Computed values

[DFT (PBEsol)] BaAuBiS3 (P21/m): formation energy from the elements = -0.88 eV/atom
[SCAN+rVV10] Na2SnCl4 (Cmmm): formation energy from the elements = -1.67 eV/atom
[hybrid DFT (HSE06)] Al2B4SbAs5 (Cm) (remark: doubtful: it includes the strain energy of another functional's geometry): formation energy from the elements = 0.01 eV/atom
[hybrid DFT (HSE06)] BaCaAu2As2 (P-3m1) (remark: doubtful: it includes the strain energy of another functional's geometry): formation energy from the elements = -1.00 eV/atom
[PET-MAD-S 1.6 (machine-learned potential)] Nb3PbC (Cmcm): formation energy from the elements = -0.30 eV/atom
[DFT (r2SCAN)] Ta3WGe3 (R3m): formation energy from the elements = 0.24 eV/atom
[DFT (PBEsol)] Cd3Be2Se5 (Imm2): formation energy from the elements = -0.60 eV/atom
[PET-OMat-S (machine-learned potential)] Na2InBiBr6 (R3): formation energy from the elements = -1.20 eV/atom
[RPA@PBEsol] L21 ZrCo2Al (remark: doubtful: it includes the strain energy of another functional's geometry): formation energy from the elements = -0.46 eV/atom
[hybrid DFT (HSE06)] Lu5Se4O (I4/mmm): formation energy from the elements = -1.82 eV/atom
[DFT (r2SCAN)] Ti6AlSnC2 (Fm-3m): formation energy from the elements = -0.69 eV/atom
[DFT (LDA)] titanium dinitride (Pnnm) (remark: doubtful: it includes the strain energy of another functional's geometry): formation energy from the elements = -1.34 eV/atom
[PET-OMAD-S (machine-learned potential)] Nb3Mo5 (P4/mmm): formation energy from the elements = -0.11 eV/atom
[DFT (PBEsol)] Sr4Co5Pd3Sn2Ge6 (Fmm2): formation energy from the elements = -0.45 eV/atom
[hybrid DFT (HSE06)] V3Cr2 (I4/mmm) (remark: doubtful: it includes the strain energy of another functional's geometry): formation energy from the elements = 0.33 eV/atom
[hybrid DFT (HSE06)] SrTa2Sb2O11 (Cm): formation energy from the elements = -2.22 eV/atom
[optB88-vdW] Mg3SnSeTe3 (R3m) (remark: doubtful: it includes the strain energy of another functional's geometry): formation energy from the elements = -0.81 eV/atom
[DFT (PBEsol)] TaNb4MoC3 (Cm): formation energy from the elements = -0.52 eV/atom
[DFT (PBEsol)] Cs2Ag2HfS4 (C222): formation energy from the elements = -1.09 eV/atom
[PET-OMAD-S (machine-learned potential)] Ba2CuP2 (Cmc21): formation energy from the elements = -0.74 eV/atom
[DFT (r2SCAN)] FeNiCo16 (C2/m): formation energy from the elements = -0.02 eV/atom
[MS0] Fe2Co3PdNi2 (Cmmm) (remark: doubtful: it includes the strain energy of another functional's geometry): formation energy from the elements = -0.13 eV/atom
[DFT (r2SCAN)] ScMn2Al4 (I4/mmm): formation energy from the elements = -0.37 eV/atom
[SevenNet-0 (machine-learned potential)] Mg2Cd3ZnO6 (P2/m): formation energy from the elements = -1.56 eV/atom
[PET-OMat-S (machine-learned potential)] TiSn2Te6 (R-3), R3 order with 67% unlike pairs (remark: doubtful: it includes the strain energy of another functional's geometry): formation energy from the elements = -0.29 eV/atom
[DFT (r2SCAN)] ScTiO3 (Pmn21): formation energy from the elements = -3.41 eV/atom
[BLYP] VRu3 (P63/mmc) (remark: doubtful: it includes the strain energy of another functional's geometry): formation energy from the elements = -0.10 eV/atom
[optPBE-vdW] EuNi (Cmcm) (remark: doubtful: it includes the strain energy of another functional's geometry): formation energy from the elements = -0.26 eV/atom
[PET-MAD-S 1.6 (machine-learned potential)] NaLiHgTe2 (I-4m2): formation energy from the elements = -0.72 eV/atom
[rVV10] C4H6N2Te2Ge (Pmmn) (remark: doubtful: it relaxed to a cell whose proportions differ from the given one's by over 8%): formation energy from the elements = 0.11 eV/atom
[TM] Ni3In (Pm-3m), spins ferromagnetic (remark: doubtful: it includes the strain energy of another functional's geometry): formation energy from the elements = -0.09 eV/atom; vs lab value: Ni3In (P63/mmc): formation enthalpy = -47.1 kJ/mol (at 298 K)
[MACE-MPA-0 (machine-learned potential)] Sc2TiC3 (P-3m1): formation energy from the elements = -0.47 eV/atom